Calculated properties

According to HSE06, SbBN₂ [P6̄m2, no. 187] has a calculated bandgap energy of 0.0 eV.

According to revTPSS, W2CoNi [Pmmm] (+1.5% biaxial strain in the (001) plane) has a calculated bandgap energy of 0.0 eV.

At the HSE06@PBE level, a sheet of gallium selenide (uniaxial Δa/a_0 = +1%, with a the shortest lattice vector) shows a calculated bandgap energy of 2.7 eV.

According to PBE0, GaAlSb₂ [P3m1, no. 156] (biaxially strained by -1.5% in the (112̄0) plane) has a calculated bandgap energy of 1.2 eV.

At the PBEsol level, cesium dichloroiodide [R3̄m, no. 166] shows a calculated bandgap energy of 2.2 eV.

According to PBEsol, Sn₂SiGeTe₈ [Pmmm, no. 47] has a calculated bandgap energy of 0.0 eV.

At the mBJ level, ScTaO4 [P-4m2] (at 9 GPa) shows a calculated bandgap energy of 4.1 eV.

According to GW (G0W0@PBE), Mg2ZnO3 [P-3m1] has a calculated bandgap energy of 4.9 eV.

According to GW (G0W0@PBE), antifluorite rubidium telluride [Fm3̄m, no. 225] has a calculated bandgap energy of 3.4 eV. Measurements on Rb2Te (phase not stated) find a band gap of 3.3 eV.

According to revTPSS, Hf₄CN₂ [Cmme, no. 67] has a calculated bandgap energy of 0.0 eV.

According to PBEsol, L10 NiFe [P4/mmm, no. 123] (under an applied pressure of 5 GPa) has a calculated bandgap energy of 0.0 eV.

At the r2SCAN level, hexagonal BTO shows a calculated bandgap energy of 2.2 eV. In experiments on BaTiO3 (tetragonal, P4mm), the band gap is 3.3 eV.

At the LDA level, La₂ZnTi₃O₁₀ [I4̄m2, no. 119] (under an applied pressure of 4 GPa) shows a calculated bandgap energy of 2.0 eV.

According to PBE, Cu₆SnGe [Pmm2, no. 25] (+1.6% axial strain in the [010] direction) has a calculated bandgap energy of 0.0 eV.

At the r2SCAN+rVV10 level, NbWS2Se2 [P-6m2] shows a calculated bandgap energy of 0.0 eV.

At the PW91 level, Pb₂STe [P4/nmm, no. 129] (under an applied pressure of 1.5 GPa) shows a calculated bandgap energy of 0.2 eV.

At the HSE06@PBE level, Sr₂ZrSnO₆ [Amm2, no. 38] shows a calculated bandgap energy of 4.4 eV.

At the PBEsol level, Pd₂CoNi [P3m1, no. 156] shows a calculated bandgap energy of 0.0 eV.

According to r2SCAN, Fe4Ni [R-3m] has a calculated bandgap energy of 0.0 eV.

According to PBE0, WMo₃Se₈ [P6̄m2, no. 187] ([0001], [112̄0] shear strain component = +3%) has a calculated bandgap energy of 1.8 eV.

At the GLLB-SC level, thortveitite-type indium disilicate (-2.4% axial strain in the [100] direction) shows a calculated bandgap energy of 5.6 eV.

At the LDA level, CuGaBr₄ [C2/m, no. 12] shows a calculated bandgap energy of 0.3 eV.

At the LDA level, tantalum dioxyfluoride [P4₂/mmc, no. 131] shows a calculated bandgap energy of 2.0 eV. As measured, TaO2F (perovskite-type with empty A site, Pm-3m) has a band gap of 4.1 eV (powder, diffuse reflectance).

According to HSE06@PBE, hexagonal zinc telluride [P6₃mc, no. 186] has a calculated bandgap energy of 2.2 eV. Measurements on ZnTe (P63mc) find a band gap of 2.3 eV (nanostructure, micro-photoluminescence of single nanowires at room temperature).

According to r2SCAN+rVV10, Hf₃ZrN₂ [Amm2, no. 38] (under an applied pressure of 15 GPa) has a calculated bandgap energy of 0.0 eV.

At the LAK level, SbGa₃AlP₅ [R3m, no. 160] shows a calculated bandgap energy of 0.0 eV.

According to B3LYP, Mg2Zn2SeTe3 [Pm] has a calculated bandgap energy of 2.1 eV.

At the RPBE level, W [Im-3m] shows a calculated bandgap energy of 0.0 eV. In experiments on W (Im-3m), the band gap is 0 eV (a metal, no gap).

At the revPBE level, C40 chromium disilicide (+2.4% axial strain in the [0001] direction) shows a calculated bandgap energy of 0.4 eV. When unstrained CrSi2 (P6222) is measured, the band gap is 0.3 eV (300 K).

At the PBE level, Li₂AuSb [F4̄3m, no. 216] (+1.6% axial strain in the [111] direction) shows a calculated bandgap energy of 0.0 eV.

At the HSE06 level, a sheet of Sn2GeS6 shows a calculated bandgap energy of 2.1 eV.

According to PBEsol, half-Heusler MnPtSn [F4̄3m, no. 216] (biaxially strained by +1% in the (111) plane) has a calculated bandgap energy of 0.0 eV.